compound	space group	system	functional	remark	result	observed
TiNbGe2Si2	F222	-	optB88-vdW	-	formation energy per atom -0.30 eV/atom	-
TlNa2AgO2	I4/mmm	-	MACE-MPA-0 (machine-learned potential)	-	single-crystal elastic constant C44 12.47 GPa; polycrystalline Poisson's ratio ν (Hill average) 0.297; polycrystalline longitudinal elastic wave velocity vl 3.183 km s⁻¹; transverse elastic wave velocity in the polycrystal 1.711 km s⁻¹; Debye temperature (elastic) 217.9 K	-
Fe7Co	I4/mmm	-	PBEsol+SOC	-	density of states N(E) averaged over approximately EF ± 0.2 eV 0.793 states/eV per atom; highest spin moment of any atom 2.460 Bohr magnetons; largest orbital moment magnitude on any atom 0.077 Bohr magnetons	-
Be5Fe	F-43m	uniaxial [001] strain of +3%	LDA	-	strain-induced change in total energy 5.553 meV atom⁻¹; longitudinal stress in uniaxial tension (+) or compression (−) 7.812 GPa	-
KBiZr2O6	R3	-	HSE06+BSE	-	median photon energy of the optical transitions 6.831 eV	-
Pt2Si3	P63/mmc	+3% equibiaxial strain in (10-10)	r2SCAN	-	density of states N(E) averaged over approximately EF ± 0.2 eV 0.281 states/eV per atom; average in-plane stress (tensile positive) 7.730 GPa	-
CaWO4	I41/a	uniaxial [001] strain of +1.5%	GW (G0W0 from PBE)	-	calculated lowest direct bandgap 6.090 eV	-
TiPdGe	Pnma	uniaxial [001] strain of +1%	MACE-MPA-0 (machine-learned potential)	-	mean atomic volume 15.8 Å3/atom	unstrained TiPdGe (P-62m): volume = 15.52 Å³/atom (293 K, diffraction)
naphthalene (C10H8)	-	at a pressure of 1.5 GPa	MACE-MPA-0+D3(BJ) (machine-learned potential)	doubtful: it relaxed to a cell whose proportions differ from the given one's by over 8%	mean atomic volume 8.8 Å3/atom	C10H8 (P21/c) at ambient pressure: volume = 10.22 Å³/atom (173 K, diffraction)
ordered HgS0.25Se0.25Te0.5	I-4	-	PBEsol	-	calculated band-gap energy 0.00 eV	-
C3H5NTe2	P-1	-	PBEsol+D3	doubtful	direction-averaged hole mass mh (harmonic mean) 1.644 mₑ	-
TiWNi2Al4	Pmm2	-	PET-OMat-S (machine-learned potential)	-	lowest optical phonon frequency at Γ (imaginary shown as negative) 40.14 1/cm	-
In6As5Sb	P3m1	-	GFN1-xTB (tight binding)	-	mean atomic volume 29.2 Å3/atom	-
Al7NP6	R3m	-	r2SCAN	-	direction-averaged hole mass mh (harmonic mean) 0.444 mₑ	-
Ta5W4Co	P4/mmm	-	PBEsol	without LO-TO splitting	highest-frequency Γ mode without LO–TO splitting 218 1/cm	-
CrCu2	Pnma	-	vdW-DF	not the ground state; doubtful: it includes the strain energy of another functional's geometry	formation energy per atom 0.41 eV/atom	-
PtBi2	C2/m	-	PBEsol	-	average nearest-neighbor distance at the 8-coordinate Pt site 2.859 angstrom	-
GeH3Cl	Cmc21	at 3 GPa	rev-vdW-DF2	-	calculated lowest direct bandgap 4.421 eV	-
InAl4P2As3	Imm2	-	LDA	-	direction-averaged hole mass mh (harmonic mean) 0.370 mₑ	-
Al3N2As	R32	-	rVV10	-	mean atomic volume 20.5 Å3/atom	-
Ta2MoO8	Cmmm	-	PBEsol	-	calculated band-gap energy 0.00 eV	-
Ti3Se4	C2/m	at 2 GPa	PBEsol	-	density of states N(E) averaged over approximately EF ± 0.2 eV 0.796 states/eV per atom	-
Tl2NiSnTe4	I-42m	-	Hartree-Fock	-	highest spin moment of any atom 1.889 Bohr magnetons	-
Pb2HfNbO6	Fm-3m	-	HSE06	-	calculated band-gap energy 0.00 eV	-